Calculated properties

formula	space group	case	method	remark	result	lab value
trigonal Al₃RhCu	No. 156	-	hybrid DFT (HSE06)	-	DOS near E_F (about ±0.4 eV) 0.196 states/eV per atom	-
tetragonal WUN₄	No. 123	-	hybrid DFT (HSE06)	-	calculated band-gap energy 0.00 eV	-
monoclinic Ni₂La₂O₅	No. 15	S substitutional on O (S_O) (4-fold site), site fraction 1/20	DFT (PBEsol)	doubtful: the moment doesn't fit the electron count, so bands are partly filled on this k-mesh	DOS near E_F (about ±0.4 eV) 0.300 states/eV per atom; spin polarization around the Fermi energy -31.77 %; total spin moment m_s of the cell 4.66 μB; largest atomic spin magnetic moment 0.929 μB	-
tetragonal InNi₉Sb₂	No. 123	Sn substitutional on In (Sn_In), site fraction 1/4	DFT (PBEsol)	-	DOS near E_F (about ±0.4 eV) 0.648 states/eV per atom	-
cubic MnCr₂V	No. 216	neutral Cr vacancy defect (Va_Cr) (next to 4 Cr and 4 V), 32-atom supercell, referenced to the pure elements	DFT (r2SCAN)	doubtful	formation energy E_f 2.63 eV	-
monoclinic Ni₄Co₂La₃	No. 12	-	DFT (r2SCAN)	-	formation energy from the elements -0.10 eV atom⁻¹	-
(1 1 0)-oriented tetragonal VHf₂C₃ surface	No. 139	film 6.7 angstroms in thickness	r2SCAN+SOC	-	calculated band-gap energy 0.00 eV	-
trigonal Co₂BiF₉	No. 150	-	optPBE-vdW	not the ground state	DOS near E_F (about ±0.4 eV) 0.688 states/eV per atom; spin polarization around the Fermi energy -55.08 %; largest atomic spin magnetic moment 2.998 μB	-
Fe5Pt4Pd	P4/mmm	(110) surface, 3.8 Å film	DFT (r2SCAN)	-	vacuum work function 4.83 eV	-
orthorhombic NiPt₅Ge₄	No. 38	neutral Pt vacancy defect (Vac_Pt) (site 1 of 3), 30-atom supercell, referenced to the pure elements	DFT (r2SCAN)	-	formation energy E_f 0.95 eV	-
(1 0 0)-oriented orthorhombic Ti₂WHfO₈ surface	No. 65	film 9.9 angstroms in thickness	hybrid DFT (HSE06)	doubtful: the cells may differ in a second way, such as a distortion that only some of them made, so their differences needn't come from the stated change	DOS near E_F (about ±0.2 eV) 0.203 states/eV per atom	-
Sr2MgPd3Ge4	P-4m2	neutral Mg-on-Pd antisite (5-fold site), 30-atom cell, from the pure elements	AM05	doubtful: it includes the strain energy of another functional's geometry	formation energy E_f 1.16 eV	-
(1 0 0)-oriented tetragonal Ag₂SrGeSi surface	No. 107	film 4.4 angstroms in thickness	DFT (LDA)	doubtful: it includes the strain energy of another functional's geometry	E_surf 1.07 J m-2	-
tetragonal Al₅CoTa	No. 123	Ir substitutional on Co (Ir_Co), site fraction 1/4	vdW-DF-cx	-	DOS near E_F (about ±0.4 eV) 0.476 states/eV per atom	-
monoclinic AlB₂P₂As	No. 4	neutral As on the P site (As_P) (next to 4 B), 48-atom supercell, referenced to the pure elements	DFT (r2SCAN)	-	formation energy E_f 0.38 eV	-
orthorhombic Sc₂LuLaO₆	No. 44	Hf substitutional on Sc (Hf_Sc), site fraction 1/6	DFT (PBEsol)	-	substitution energy 1.81 eV	-
SrCa3Cu4	P3m1	(11-20) surface, 6.2 Å film	HISS	doubtful: it includes the strain energy of another functional's geometry	E_surf 0.69 J m-2	-
orthorhombic MoNbTaP₃	No. 38	Hf substitutional on Nb (Hf_Nb), site fraction 1/5	BEEF-vdW	doubtful: it includes the strain energy of another functional's geometry	substitution energy -0.26 eV	-
HgTl	Pm-3m	-	DFT (r2SCAN)	-	atomic volume 28.1 A^3/atom	volume = 25.64 Å³/atom (diffraction)
ZrPdAg	P63/mmc	-	PET-OMAD-S (machine-learned potential)	-	wavenumber of the lowest-lying optical phonon at the Brillouin zone centre (negative if imaginary) -32.89 cm-1	-
Zn₂SiO₄-II	-	Mn substitutional on Zn (Mn_Zn), site fraction 1/12	hybrid DFT (HSE06)	-	lattice parameter a 7.050 angstrom; length of lattice vector c 6.479 angstrom; mean distance between the dopant and its 4 nearest neighbours 2.044 angstrom; relative change in mean atomic volume 0.704 %	-
orthorhombic ordered MgS₀.₂₅Se₀.₇₅	No. 31	-	DFT (r2SCAN)	-	lattice parameter a 8.347 angstrom; unit-cell parameter b 7.228 angstrom; length of lattice vector c 6.721 angstrom	-
L12 Pd₃Ti	-	Fe substitutional on Ti (Fe_Ti), site fraction 1/8	hybrid DFT (HSE06)	doubtful	DOS near E_F (about ±0.4 eV) 0.182 states/eV per atom	-
B2 TiRu	Pm-3m	Ni substituting for Ti, 1 in 16	DFT (r2SCAN)	-	DOS near E_F (about ±0.4 eV) 0.356 states/eV per atom; spin polarization around the Fermi energy -20.73 %; total spin moment m_s of the cell 2.198 μB; largest atomic spin magnetic moment 1.056 μB	-
TiTaAl2	P4/mmm	Zn substituting for Al, 1 in 16	DFT (r2SCAN)	-	substitution energy 0.53 eV	-
monoclinic MoO₃	No. 9	-	DFT (PBEsol)	-	average distance from Mo to its 3 nearest neighbors 1.765 angstrom	-
In₄Ni₄Ca₃	-	(001)-oriented slab, thickness: approx. 8 Å, indexing: ordered cell, substitution: Zn for outermost In	DFT (PBEsol)	-	calculated band-gap energy 0.00 eV	-
cubic CuAg₂Mg	No. 225	-	DFT (PBEsol)	-	formation energy from the elements -0.08 eV atom⁻¹	-
rhombohedral Ni₂CuTeO₆	No. 146	Li substitutional on Cu (Li_Cu), site fraction 1/4	DFT (r2SCAN)	doubtful	spin polarization around the Fermi energy -63.09 %; total spin moment m_s of the cell 4 μB; largest atomic spin magnetic moment 1.661 μB	-
orthorhombic Ga₃AuV₁₂	No. 47	-	BEEF-vdW	-	DOS near E_F (about ±0.4 eV) 1.397 states/eV per atom	-
(112̄0)-oriented hexagonal ZnAu₃ surface	No. 187	film 8.7 angstroms in thickness	SevenNet-0 (machine-learned potential)	-	E_surf 0.71 J m-2	-
(1 1 0)-oriented cubic AlCuCoRu surface	No. 216	film 6.1 angstroms in thickness	hybrid DFT (HSE06)	doubtful: the cell's symmetry or starting geometry may have kept it from a lower structure	vacuum work function 4.60 eV	-